Simulation summary

GGA-PBEsol predicts that In2GaAlN4 [I-4] (under biaxial strain of +1.5% in the (001) plane) (remark: doubtful) has a static ε_r of 12.
SevenNet-0 (machine-learned potential) gives cobalt monoaluminide (CoAl) [R-3m] (-1.5% [11-20] uniaxial strain) an energy relative to the unstrained structure of 0.947 meV/atom and a uniaxial stress σ (positive in tension) of -1.687 GPa.
WC gives YSc3InN5 [R3m] (remark: doubtful: it includes the strain energy of another functional's geometry) an E_f of -1.8 eV/atom.
RPBE+D3 gives rock salt silver monochloride (strained +3.38% in shear between [110] and [001]) a calculated minimum direct band gap of 3.003 eV. As measured, unstrained AgCl (Fm-3m) has a smallest direct gap of 5.15 eV.
r²SCAN gives ordered In0.25Al0.75As [Amm2] (under biaxial strain of -0.5% in the (010) plane) an energy relative to the unstrained structure of 0.537 meV/atom and an avg. in-plane stress (+ = tension) of -0.728 GPa.
DFT-LDA gives MgAl2S2Se2 [R-3m] (ε_biax = -2.4% in the (0001) plane, all other strains zero) an average electron effective mass of 0.42 m_0.
GFN1-xTB (tight binding) predicts that ordered W0.25Mo0.75S2 [Imm2] (under biaxial strain of +1.5% in the (010) plane) has a harmonic mean of the directional hole effective masses of 1.188 m_0.
GGA-PBEsol predicts that Pt5InP [P4/mmm] (under biaxial strain of -1.5% in the (001) plane) has a V/N of 15 Å^3/atom.
GGA-PBE gives PbCdSeTe [R3m] (in the unit cell of HgCdSeTe) a density of states within about 0.2 eV of the Fermi energy of 0.055 states/eV per atom.
GFN1-xTB (tight binding) predicts that 2H-germanium (remark: without LO-TO splitting) has a highest optical phonon frequency at Γ of 231 cm-1. In experiments on Ge (P63/mmc), the highest zone-centre phonon is 299 cm⁻¹ (4-layer polytype, powder, Raman).
PET-MAD-S 1.6 (machine-learned potential) gives Sn2SiGe3 [P3m1] (under biaxial strain of +1% in the (0001) plane) an energy relative to the unstrained structure of 1.929 meV/atom and an avg. in-plane stress (+ = tension) of 1.159 GPa.
GGA-PBEsol predicts that ordered NbAs0.5P1.5 [Cm] has an E_f of -0.7 eV/atom.
RPBE predicts that ordered PtGe0.5Si0.5 [Pmn21] has a V/N of 16 Å^3/atom.
GGA-PBEsol gives BaZnC2O6 [R-3m] a lowest q = 0 optical phonon frequency ν_opt (minus sign if imaginary) of -109.6 cm-1, a direction-averaged optical dielectric constant of 3.138, an isotropically averaged refractive index n(λ → ∞) of 1.772 and an optical anisotropy Δn (n_e − n_o) of -0.233.
GGA-PBEsol gives BaPbZr2O6 [Pmm2] a V/N of 15 Å^3/atom.
GGA-PBE gives CoNi2TeO6 [R3] (under biaxial strain of +1.5% in the (0001) plane) a unit cell dimension a of 5.242 angstrom, a lattice parameter c of 13.76 angstrom, a density of 6.084 g/cm³, a mean nearest-neighbour (NN) spacing of 2.023 angstrom, a shortest Te–X distance (X in the first shell) of 2.023 angstrom and a largest Te–ligand distance in the first coordination shell of 2.027 angstrom.
GGA-PBE predicts that C11b CuZr2 has a unit cell dimension a of 3.234 angstrom, a lattice parameter c of 11.19 angstrom, a density of 6.981 g/cm³ and a mean nearest-neighbour (NN) spacing of 2.865 angstrom. When it is measured, a = 3.227, c = 11.206 Å (C11b).
GGA-PBE gives GeSi5C6 [P3m1] (under biaxial strain of -3% in the (0001) plane) (remark: without LO-TO splitting) a highest optical phonon frequency at Γ of 939 cm-1.
revPBE predicts that Sr2RuNbO6 [I4/m] has a calculated energy band gap of 0.0 eV.
MACE-MPA-0 (machine-learned potential) gives TaAsO [C2/m] a V/N of 20 Å^3/atom.
GGA-PBE predicts that TaCo [P-6m2] has a density of states within about 0.2 eV of the Fermi energy of 1.288 states/eV per atom, an average Fermi velocity of 2.766 10⁵ m/s, a spin polarization P close to the Fermi level of -25.80 % and a largest local magnetic moment (spin contribution) of 0.859 μ_B.
HSE06@PBE gives W2Mo2SSe7 [Pm] (+4.5% biaxial strain in the (001) plane, other dimensions held) a calculated minimum direct band gap of 1.515 eV.
PET-OMat-S (machine-learned potential) predicts that ordered In0.4Ga0.6Sb [R3m] (remark: without LO-TO splitting) has a highest optical phonon frequency at Γ of 203 cm-1.
TPSS predicts that Cs2TiCl6 [Fm-3m] (at 6 GPa) has an average electron effective mass of 1.89 m_0.